Computed values

Ga2AlP3 (space group Cc), +2.25% uniaxial strain along [001] / DFT (PBEsol) / volume 20 Å³/atom
MgAu2Al (space group P63/mmc), -3% uniaxial strain along [0001] / DFT (PBE) / volume 18 Å³/atom
LiScCu<sub>2</sub>O<sub>4</sub> (space group P4/mmm) / SevenNet-l3i5 (machine-learned potential) / volume 10 Å³/atom
AlYLu2O6 (space group #155) / SevenNet-l3i5+D3(BJ) (machine-learned potential) / volume 13 Å³/atom
Cr<sub>3</sub>Ni<sub>3</sub>B<sub>2</sub> (space group P2<sub>1</sub>) / DFT (PBE) / volume 10 Å³/atom
RbKSn<sub>2</sub>O<sub>3</sub> (space group R-3m), -1% biaxial strain in the (0001) plane / SevenNet-0+D3(BJ) (machine-learned potential) / volume 21 Å³/atom
ZrO<sub>2</sub> (space group Pca2<sub>1</sub>), -0.5% biaxial strain in the (001) plane / PET-OMAD-S (machine-learned potential) / volume 11 Å³/atom; vs observed: unstrained ZrO2 (Pca21): volume = 11.28 Å³/atom (diffraction)
NbW2TaSi5 (space group Cm) / rev-vdW-DF2 / volume 15 Å³/atom